At the r²SCAN level, triclinic B₂Ti₃Zr (space group P1̄, #2) (biaxial ε∥ = +0.75%, (100) plane) shows a lattice parameter a of 5.521 Å, a lattice parameter b of 5.569 Å, a c lattice constant of 6.272 Å, a theoretical density of 5.019 g/cm3, an average nearest-neighbour interatomic distance of 2.193 Å and a minimum first-shell distance around Zr of 2.484 Å.
At the r²SCAN level, hexagonal GaHf₄N₂Zn (space group P6̄m2, #187) (+1% [112̄0] uniaxial strain) shows a lattice parameter a of 3.213 Å, a c lattice constant of 13.72 Å, a theoretical density of 11.80 g/cm3, an average nearest-neighbour interatomic distance of 2.386 Å, a minimum first-shell distance around N of 2.218 Å and a maximum first-shell N–neighbour separation r_max of 2.248 Å.
At the PBEsol level, hexagonal Co₃W (space group P6̄m2, #187) shows a lattice parameter a of 2.613 Å, a c lattice constant of 8.066 Å, a theoretical density of 12.55 g/cm3 and an average nearest-neighbour interatomic distance of 2.474 Å.
According to r²SCAN, SnSi3O8 (space group P2/m) has a lattice parameter a of 4.302 Å, a lattice parameter b of 2.809 Å, a c lattice constant of 8.747 Å, a theoretical density of 5.200 g/cm3, an average nearest-neighbour interatomic distance of 1.806 Å and a ∠(a, c) of the conventional cell of 90.32 degrees.
At the PBEsol level, tetragonal Ag₃Co₃CuRh (space group P4̄m2, #115) (biaxial ε∥ = -0.75%, (110) plane) shows a lattice parameter a of 3.830 Å, a c lattice constant of 7.210 Å, a theoretical density of 10.47 g/cm3, an average nearest-neighbour interatomic distance of 2.578 Å, a minimum first-shell distance around Rh of 2.688 Å and a maximum first-shell Rh–neighbour separation r_max of 2.728 Å.
According to r²SCAN, RuPd5 (space group C2/m) (+0.8% uniaxial strain along [100]) has a lattice parameter a of 4.798 Å, a lattice parameter b of 8.220 Å, a c lattice constant of 4.757 Å, a theoretical density of 11.91 g/cm3, an average nearest-neighbour interatomic distance of 2.716 Å and a minimum first-shell distance around Pd of 2.677 Å.
At the r²SCAN level, Y5ScSb6 (space group C2/m) (-0.75% biaxial strain in the (001) plane) shows a lattice parameter a of 7.488 Å, a lattice parameter b of 12.97 Å, a c lattice constant of 7.589 Å, a theoretical density of 5.824 g/cm3, an average nearest-neighbour interatomic distance of 3.033 Å and a minimum first-shell distance around Sc of 3.001 Å.
At the PBEsol level, NaCl-type barium sulfide (biaxial ε∥ = +2.4%, (111) plane) shows a lattice parameter a of 6.395 Å, a theoretical density of 4.308 g/cm3, an average nearest-neighbour interatomic distance of 3.198 Å, a minimum first-shell distance around S of 3.198 Å, a maximum first-shell S–neighbour separation r_max of 3.198 Å and a lattice strain Δd/d0 of the (111) planes of -2.386 %. Measurements on unstrained BaS (Fm-3m) find a density of 4.25 g/cm³ (given as specific gravity). Measurements on unstrained BaS (rocksalt, Fm-3m) find a = 6.387 Å (literature experiment).
According to r²SCAN, tetragonal As₂NbSn₂Ti (space group P4mm, #99) (biaxial ε∥ = +4.5%, (001) plane) has a lattice parameter a of 4.006 Å, a c lattice constant of 7.945 Å, a theoretical density of 6.876 g/cm3, an average nearest-neighbour interatomic distance of 2.718 Å, a minimum first-shell distance around Nb of 2.693 Å and a maximum first-shell Nb–neighbour separation r_max of 2.996 Å.
According to r²SCAN, tetragonal O₆Ru₂V (space group P4₂/mnm, #136) has a lattice parameter a of 4.595 Å, a c lattice constant of 8.644 Å, a theoretical density of 6.352 g/cm3 and an average nearest-neighbour interatomic distance of 1.903 Å.
According to r²SCAN, orthorhombic BaGe₂Ru₂ (space group Fddd, #70) (at p = 4.5 GPa) has a lattice parameter a of 6.290 Å, a lattice parameter b of 10.47 Å, a c lattice constant of 12.59 Å, a theoretical density of 7.765 g/cm3, an average nearest-neighbour interatomic distance of 2.573 Å and a minimum first-shell distance around Ba of 3.373 Å.
According to HSE06, RbMgBiCl6 (space group P312) (at 4.5 GPa) has a lattice parameter a of 6.730 Å, a c lattice constant of 6.152 Å, a theoretical density of 3.657 g/cm3, an average nearest-neighbour interatomic distance of 2.546 Å, a minimum first-shell distance around Mg of 2.458 Å and a maximum first-shell Mg–neighbour separation r_max of 2.458 Å.